Computed values

In experiments on Sr2FeO3Cl (P4/nmm), the ordered moment is 3.93 μB (for Fe, at 4 K, by neutron diffraction, on a powder). Calculations on Sr2FeO3Cl [P4/nmm] with HSE06 yield a maximum absolute site-projected moment within Fe spheres of 3.82 μ_B and a maximum absolute site-projected moment within O spheres of 0.20 μ_B.

Calculations on Ni15O16 [R-3m] with HSE06 yield a maximum absolute site-projected moment within Ni spheres of 1.88 μ_B.

Calculations on Rb2Pt(CO3)2 [C2/m] with r2SCAN yield a 2p orbital population per O atom (occupied states) of 4.8 and a centre of gravity of the occupied O 2p states with respect to the top of the valence band of -4.54 eV.

With r2SCAN+rVV10, we obtain for orthorhombic Ba5As9 [Fdd2] a Ba 5d partial density of states at the Fermi level per eV per Ba atom of 0.14, an As 4s partial density of states at the Fermi level per eV per As atom of 0.005 and an As 4p partial density of states at the Fermi level per eV per As atom of 0.25.

Calculations on monoclinic Zr3Ir7Si4 [C2/m] with r2SCAN yield a N(EF) including spin-orbit coupling of 0.35 per eV per atom and a cohesive energy including spin-orbit coupling of 6.75 eV per atom.

Calculations on monoclinic Mg3TeO6 [P2_1/c] with HSE06 yield a calculated min. direct gap of 5.25 eV, a calculated E_gap with SO coupling of 5.13 eV and a calculated lowest direct bandgap including spin-orbit interaction of 5.26 eV.

Calculations on monoclinic Sr3Ir4Ga2 [C2/m] with r2SCAN yield a ρ × λ (worst axis) of 108 ×10⁻¹⁶ Ω m².

With r2SCAN, we obtain for hexagonal AlZr4N3 [P6_3/mmc] a ρ × λ (worst axis) of 29.9 ×10⁻¹⁶ Ω m².

With r2SCAN+U, we obtain for monoclinic Pb2PaMoO6 [C2/m] an E_above_hull of 39 meV/atom, a density of 9.30 g/cm3 and a formation energy per atom including spin-orbit coupling of -2.325 eV per atom.

With r2SCAN, we obtain for tetragonal Sc5Pt4In [P4/mmm] a C11 of 166 GPa, a C12 of 97.0 GPa, a C13 of 104 GPa, a C33 of 130 GPa, a C44 of 55.3 GPa and a C66 of 50.9 GPa.

With r2SCAN, we obtain for trigonal Zr6O [P-31c] a volume-normalised absorption cross-section of a small spherical particle in water over 400–700 nm of 13 μm²/μm³ and a volume-normalised absorption cross-section of a small spherical particle in water over 700–1350 nm of 3.8 μm²/μm³.

With r2SCAN, we obtain for orthorhombic MnFeSn [Cmcm] an enthalpy of formation of 0.10 eV per atom.